Simulation summary

PBE predicts that a 2D sheet of Pt<sub>3</sub>SeS<sub>5</sub> (remark: doubtful) has an ionization potential (IP) of 6.34 eV.
PBE predicts that Zr substituting for Hf in HfTiH4 (space group R-3m) (14.3% Zr) has a density of electronic states g(E) within roughly 0.4 eV on either side of the Fermi level of 0.392 states/eV per atom.
PBEsol gives the (100) surface of FeB-type HfSi (space group Pnma) (3.4 Å film) a work function φ of 3.25 eV.
PBE gives the (010) face of Si<sub>2</sub>GeN<sub>4</sub> (space group P2<sub>1</sub>/m) (4.4-Å-thick slab) (remark: doubtful: it includes the strain energy of another functional's geometry) a surface formation energy of 2.56 J/m^2.
LDA predicts that the (110) face of thortveitite-type indium germanate (5.3-Å-thick slab) has an ionization potential (IP) of 7.48 eV.
MACE-MPA-0+D3(BJ) (machine-learned potential) predicts that NaO (sodium peroxide) (space group P-62m) has a volume of 12.7 Å3/atom. Experimentally, NaO (P-62m) has a volume of 12.48 Å³/atom (diffraction).
PBEsol gives the (010) face of ordered Hf<sub>0.5</sub>Ti<sub>0.5</sub>Ge (space group Amm2) (7.7-Å-thick slab) (remark: doubtful: it includes the strain energy of another functional's geometry) a surface formation energy of 1.84 J/m^2.
LDA gives a 2D sheet of orthorhombic germanium monoselenide (number of layers: 2) an ionization potential (IP) of 4.44 eV. Experimentally, GeSe (orthorhombic (GeS-type, Pnma)) has an ionisation energy of 5.47 eV (photoemission).
PBE gives ZrInN<sub>2</sub> (space group P4/mmm) a density of 7.547 g/cm³, a mean nearest-neighbor separation of 2.325 Å, a mean In–neighbor distance (6 nearest neighbors) of 2.344 Å and a mean Zr–neighbor distance (6 nearest neighbors) of 2.344 Å.
EAM (force field) predicts that AgCuAl2 (space group Imm2) (remark: doubtful: it relaxed to a cell whose proportions differ from the given one's by over 8%) has an isotropic shear modulus μ (Hill approximation) of 34.25 GPa, an isotropic Young's modulus in the Voigt–Reuss–Hill (VRH) scheme of 93.19 GPa, a ν (Hill average) of 0.361, a speed of sound (longitudinal, polycrystalline) of 5.143 km s⁻¹, an aggregate shear-wave velocity V<sub>S</sub> of 2.402 km s⁻¹ and an elastic-constant Debye temperature T<sub>D</sub> of 321.1 K.
PBE predicts that AlW<sub>2</sub> (space group Fmmm) has a density of electronic states g(E) within roughly 0.2 eV on either side of the Fermi level of 0.533 states/eV per atom and an avg. Fermi velocity v<sub>F</sub> of 5.613 10⁵ m/s.
MACE-MPA-0 (machine-learned potential) gives the (100) face of Fe<sub>4</sub>Ni (space group C2/m) (11.5-Å-thick slab) a surface formation energy of 2.75 J/m^2.
HSE06@PBE gives the (100) face of ordered Ge<sub>0.5</sub>Si<sub>0.5</sub>O<sub>2</sub> (space group Cmmm) (12.1-Å-thick slab) a computed smallest direct gap of 4.738 eV.
rVV10 gives an antimony atom occupying a tin lattice site (Sb<sub>Sn</sub>) (site 1 of 4) in Sn<sub>2</sub>Si<sub>5</sub> (space group R3m) (on 1 of 12 sublattice sites) (remark: doubtful: it includes the strain energy of another functional's geometry) a substitutional energy of 0.61 eV.
RPBE gives the (11-20) face of L11 NiCu (space group R-3m) (7.4-Å-thick slab) (remark: doubtful: it includes the strain energy of another functional's geometry) a surface formation energy of 2.15 J/m^2.
PBEsol gives W<sub>2</sub>MoS<sub>3</sub>O<sub>6</sub> (space group Cmmm) (remark: doubtful: the cell and its end members may not have kept one structure) a mixing enthalpy with respect to Cmmm W<sub>2</sub>MoO<sub>9</sub> and Cmmm W<sub>2</sub>MoS<sub>9</sub> of 224.3 meV/atom.
PBE+SOC gives the (110) face of rock-salt indium(III) phosphide (space group Fm-3m) (7.8-Å-thick slab) a density of electronic states g(E) within roughly 0.2 eV on either side of the Fermi level of 0.350 states/eV per atom.
PBEsol predicts that Zr4CAs4 (space group I4/mmm) has a length of lattice vector a of 4.639 Å, a c-axis length of 21.56 Å, a density of 4.843 g/cm³, a mean nearest-neighbor separation of 2.505 Å and a min. internuclear distance of 2.320 Å.
PBE predicts that the (101) face of CuO (copper(II) oxide) (space group P4<sub>2</sub>/mmc) (10.2-Å-thick slab) has a density of electronic states g(E) within roughly 0.2 eV on either side of the Fermi level of 0.621 states/eV per atom.
PBE gives the (10-10) face of Au<sub>5</sub>CuSn<sub>6</sub> (space group P-3m1) (7.6-Å-thick slab) (remark: doubtful) a density of electronic states g(E) within roughly 0.2 eV on either side of the Fermi level of 0.596 states/eV per atom.
PBE predicts that a neutral Cu interstitial in HfZr2TiO8 (space group I-4) (24-atom cell) has a net spin magnetic moment per cell of 1 Bohr magnetons and a largest single-site spin moment (m<sub>max</sub>) of 0.317 Bohr magnetons.
PBE predicts that AlSb (aluminum antimonide) (space group F-43m) has a length of lattice vector a of 6.218 Å, a density of 4.109 g/cm³, a mean nearest-neighbor separation of 2.693 Å and a min. internuclear distance of 2.693 Å. When it is measured, a = 6.14 Å (zincblende, 298 K) and the density is 4.3 g/cm³.
PBE predicts that the (100) face of MnP-type platinum monogermanide (space group Pnma) (5.7-Å-thick slab) has a work function φ of 4.99 eV.
PBEsol predicts that the (110) surface of Ru2CoNi (space group Pmmm) (4.2 Å film) (remark: doubtful) has a net spin moment of 0.24 Bohr magnetons per atom.
LDA predicts that a neutral Ge vacancy (site 6 of 7) in Ge7Sn (space group Pmn21) (32-atom cell, Ge-rich) (remark: doubtful: it includes the strain energy of another functional's geometry) has an E<sub>form</sub> of 2.29 eV.
PBE predicts that Ba<sub>2</sub>Ge (space group Pnma) has a ΔE<sub>f</sub> of -0.49 eV/atom.
PBEsol gives the (100) face of Te (tellurium) (space group Cmmm) (9.0-Å-thick slab) a surface formation energy of 0.36 J/m^2.
mBJ gives NbAsO<sub>5</sub> (niobium oxide arsenate) (space group P4/nmm) a computed largest spacing between adjacent energy levels near the Fermi level of 4.372 eV and a computed energy of the lowest unoccupied state relative to the highest occupied state of 4.372 eV.
WC gives a thin (10-10)-oriented layer of CdSe (cadmium selenide) (approximately 11 Å thick) an ionization potential (IP) of 5.75 eV.
PBEsol gives a neutral Ta-on-Si antisite (site 1 of 2) in TaTi3Si4 (space group Pmmm) (32-atom cell, from the pure elements) an E<sub>form</sub> of 1.11 eV.
PBE predicts that CsLi<sub>2</sub>I<sub>3</sub> (space group Immm) has a length of lattice vector a of 4.956 Å, a b of 6.272 Å, a c-axis length of 14.71 Å, a density of 3.830 g/cm³, a mean nearest-neighbor separation of 3.022 Å and a mean Cs–neighbor distance (8 nearest neighbors) of 3.998 Å.
PBE+D3 gives Ca8P2SbAsI4 (space group P-1) (remark: doubtful: it includes the strain energy of another functional's geometry) a ΔE<sub>f</sub> of -1.51 eV/atom.